DFT results

[DFT (PBEsol)] CoCu₂In₂ (No. 156): lattice parameter a = 4.137 Å, unit-cell parameter c = 5.347 Å, mass density = 8.709 g/cm3, average nearest-neighbor distance = 2.514 Å, minimum distance from In to its nearest neighbors = 2.533 Å, largest In–ligand distance in the first coordination shell = 3.066 Å
[hybrid DFT (HSE06)] B₅N₂P₂As (No. 119), uniaxially strained by -3% along [001]: lattice parameter a = 3.010 Å, unit-cell parameter c = 20.62 Å, mass density = 3.892 g/cm3, average nearest-neighbor distance = 1.785 Å, minimum distance from As to its nearest neighbors = 1.959 Å, largest As–ligand distance in the first coordination shell = 1.959 Å
[DFT (r2SCAN)] HfCoNiSi₃ (No. 160), P = 2 GPa: lattice parameter a = 3.849 Å, unit-cell parameter c = 20.01 Å, mass density = 7.380 g/cm3, average nearest-neighbor distance = 2.336 Å, minimum distance from Co to its nearest neighbors = 2.322 Å, largest Co–ligand distance in the first coordination shell = 2.542 Å
[DFT (r2SCAN)] Ni₅Sn (No. 65): lattice parameter a = 3.674 Å, lattice parameter b = 10.74 Å, unit-cell parameter c = 3.624 Å, mass density = 9.575 g/cm3, average nearest-neighbor distance = 2.489 Å, average bond length from Sn to its 12 closest atoms = 2.599 Å
[DFT (r2SCAN)] tetragonal perovskite SrRuO₃ (No. 140), uniaxially strained by +2% along [001]: lattice parameter a = 5.482 Å, unit-cell parameter c = 8.136 Å, mass density = 6.430 g/cm3, average nearest-neighbor distance = 2.104 Å, minimum distance from O to its nearest neighbors = 1.974 Å, largest O–ligand distance in the first coordination shell = 2.034 Å [measured: unstrained SrRuO3 (orthorhombic, Pnma): density 6.484 g/cm³]
[r²SCAN+rVV10] WOF₃ (No. 63), biaxial ε∥ = +1.6%, (100) plane (remark: doubtful: two programs disagree under rVV10): lattice parameter a = 8.088 Å
[DFT (r2SCAN)] TiTa₄ (No. 166): lattice parameter a = 4.661 Å, unit-cell parameter c = 14.21 Å, mass density = 14.38 g/cm3, average nearest-neighbor distance = 2.810 Å, minimum distance from Ta to its nearest neighbors = 2.800 Å, largest Ta–ligand distance in the first coordination shell = 2.872 Å
[DFT (r2SCAN)] Zr2BiSb (R3m): lattice parameter a = 4.087 Å, unit-cell parameter c = 21.40 Å, mass density = 8.256 g/cm3, average nearest-neighbor distance = 2.910 Å, minimum distance from Zr to its nearest neighbors = 2.861 Å, largest Zr–ligand distance in the first coordination shell = 3.065 Å
[DFT (r2SCAN)] FrPdH₂ (No. 63): lattice parameter a = 5.883 Å, lattice parameter b = 11.56 Å, unit-cell parameter c = 5.456 Å, mass density = 5.934 g/cm3, average nearest-neighbor distance = 2.110 Å, average bond length from Pd to its 4 closest atoms = 1.766 Å
[DFT (r2SCAN)] chalcopyrite AgAlS₂: lattice parameter a = 5.730 Å, unit-cell parameter c = 10.35 Å, mass density = 3.891 g/cm3, average nearest-neighbor distance = 2.336 Å, shortest distance between silver and a neighbouring atom = 2.566 Å [measured: a = 5.707, c = 10.28 Å (chalcopyrite, 298 K), density 3.94 g/cm³ (chalcopyrite)]
[hybrid DFT (HSE06)] CdInPS (No. 160): lattice parameter a = 4.165 Å, unit-cell parameter c = 20.47 Å, mass density = 4.702 g/cm3, average nearest-neighbor distance = 2.537 Å, average bond length from S to its 4 closest atoms = 2.571 Å
[DFT (r2SCAN)] Zr2N2S (P-3m1), -1.6% uniaxial strain along [0001]: lattice parameter a = 3.633 Å, unit-cell parameter c = 6.335 Å, mass density = 5.561 g/cm3, average nearest-neighbor distance = 2.277 Å, minimum distance from Zr to its nearest neighbors = 2.143 Å, largest Zr–ligand distance in the first coordination shell = 2.155 Å [measured: unstrained Zr2N2S (P-3m1): a = 3.605, c = 6.421 Å (powder, diffraction)]
[DFT (PBEsol)] ordered Hf₀.₅Ti₀.₅Nb₄ (No. 65), biaxial ε∥ = +1.5%, (010) plane: lattice parameter a = 4.714 Å, lattice parameter b = 22.85 Å, unit-cell parameter c = 3.316 Å, mass density = 9.014 g/cm3, average nearest-neighbor distance = 2.786 Å, minimum distance from Nb to its nearest neighbors = 2.741 Å
[DFT (PBEsol)] antiperovskite Ca3NBi (Pm-3m), at 1 GPa: lattice parameter a = 4.817 Å, mass density = 5.100 g/cm3, average nearest-neighbor distance = 2.608 Å, minimum distance from N to its nearest neighbors = 2.408 Å, largest N–ligand distance in the first coordination shell = 2.408 Å, volumetric change = -1.630 % [measured: Ca3NBi (Pm-3m) at ambient pressure: a = 4.888 Å (powder X-ray diffraction)]
[hybrid DFT (HSE06)] Y2Se3 (C2/m), -1.5% biaxial strain in the (001) plane: lattice parameter a = 6.989 Å, lattice parameter b = 12.09 Å, unit-cell parameter c = 7.095 Å, mass density = 4.861 g/cm3, average nearest-neighbor distance = 2.833 Å, minimum distance from Y to its nearest neighbors = 2.828 Å [measured: unstrained Y2Se3 (Fddd): density 5.13 g/cm³]
[DFT (r2SCAN)] NaAg3ZrSe4 (P-43m): lattice parameter a = 6.315 Å, mass density = 4.971 g/cm3, average nearest-neighbor distance = 2.639 Å